When LiInSb in P-3m1 is calculated with PBEsol+D3(BJ), the formation energy is -0.26 eV per atom.
Measurements on unstrained TiB2 (P6/mmm) find a band gap of 0 eV (a metal, no gap). We ran DFT-r2SCAN on AlB2-type TiB2 (under biaxial strain of +2.4% in the (10-10) plane) and found that its calculated band gap is 0.00 eV.
When Ba3Y2S6 in I4/mmm is calculated with DFT-r2SCAN, the hole mass (harmonic mean over directions) is 0.714 m_e.
We ran DFT-PBEsol on Ca4SSe3 in Cmmm (-2.4% biaxial strain in the (001) plane) and found that its lowest optical phonon at the zone centre (negative if imaginary) is 83.79 cm⁻¹, its mean electronic relative permittivity is 5.801 and its long-wavelength refractive index (mean over directions) is 2.409.
We ran DFT-r2SCAN on ZnK2GeCl6 in #146 (under biaxial strain of +1.5% in the (10-10) plane) and found that its volume is 32.2 Å³ per atom.
When Sn2CuIn in P4/mmm is calculated with DFT-PBEsol, the bulk modulus is 62 GPa.
We ran DFT-PBEsol on AuFe4Zr in #216 (under biaxial strain of -1.5% in the (001) plane) and found that its lowest optical phonon at the zone centre (negative if imaginary) is 122.4 cm⁻¹.
When unstrained Mg3BN3 (P63/mmc) is measured, the volume is 12.46 Å³/atom (diffraction). When Mg3BN3 in #123 (under biaxial strain of -1.6% in the (001) plane) is calculated with MACE-MPA-0 (machine-learned potential), the volume is 10.6 Å³ per atom.
We ran MS-B86bl on Ga4Ca in #139 and found that its volume is 20.5 Å³ per atom.
We ran DFT (LDA) on ordered Al0.5In0.5O in #107 (+2% uniaxial deformation along [110]) and found that its mean electronic relative permittivity is 4.821 and its long-wavelength refractive index (mean over directions) is 2.196.
Experimentally, SnCaO3 (Pm-3m) has a volume of 10.97 Å³/atom (diffraction). We ran DFT (LDA) on cubic SnCaO3 and found that its volume is 12.6 Å³ per atom.
When Ca6SSe3Te2 in #12 is calculated with DFT-r2SCAN, the calculated band gap is 2.06 eV.
When Na2GeBr4 in #65 is calculated with DFT-HSE06, the lattice constant a is 8.556 Å, the lattice constant b is 12.00 Å, the lattice constant c is 4.138 Å, the density is 3.424 g/cm³, the mean distance to the nearest neighbour is 2.873 Å and the mean distance from Br to its 4 nearest neighbours is 2.933 Å.
We ran rev-vdW-DF2 on RhP in #62 and found that its density of states within about 0.2 eV of the Fermi level is 0.507 states/eV per atom.
We ran DFT-r2SCAN on Al4CuIr in #166 and found that its resistivity times mean free path, ρλ (along c) is 14.42 10⁻¹⁶ Ω m².
When BSi2As in #122 (under biaxial strain of +0.75% in the (001) plane) is calculated with DFT-r2SCAN (remark: without LO-TO splitting), the highest zone-center phonon frequency is 745 cm⁻¹.
When CuAg2AsSe4 in #82 is calculated with HSEsol, the volume is 23.6 Å³ per atom.
When Pt3SnTe8 in #12 is calculated with OFR2, the density of states within about 0.4 eV of the Fermi level is 0.357 states/eV per atom.
When AlZn2Au3 in #65 is calculated with HSE03, the density of states within about 0.2 eV of the Fermi level is 0.181 states/eV per atom.
We ran DFT-HSE06 on Co4ZrSc in #216 and found that its density of states within about 0.2 eV of the Fermi level is 0.736 states/eV per atom.
When La2SeSCl2 in #31 is calculated with SevenNet-l3i5 (machine-learned potential), the formation energy is -2.25 eV per atom.
In the lab, Sr2AlNbO6 (Fm-3m) shows a = 7.779 Å (295 K, X-ray powder diffraction). We ran DFT-HSE06 on Sr2AlNbO6 in Fm-3m and found that its density is 5.533 g/cm³, its mean distance to the nearest neighbour is 2.087 Å, its lattice constant a is 7.772 Å and its mean distance from the Nb site to its 6 nearest neighbours is 1.971 Å.
When ZrRu2Sn in Fm-3m (-0.5% biaxial strain in the (001) plane) is calculated with DFT-PBEsol (remark: without LO-TO splitting), the highest zone-center phonon frequency is 217 cm⁻¹.
When Ga4In2AuAgLa2 in #5 is calculated with DFT-r2SCAN, the formation energy is -0.60 eV per atom.